DFT results

compound	symmetry	theory	average volume per atom [Å3/atom]	measured
In2BaO4	P21/c	r2SCAN+rVV10	14.6	volume 14.68 Å³/atom (diffraction)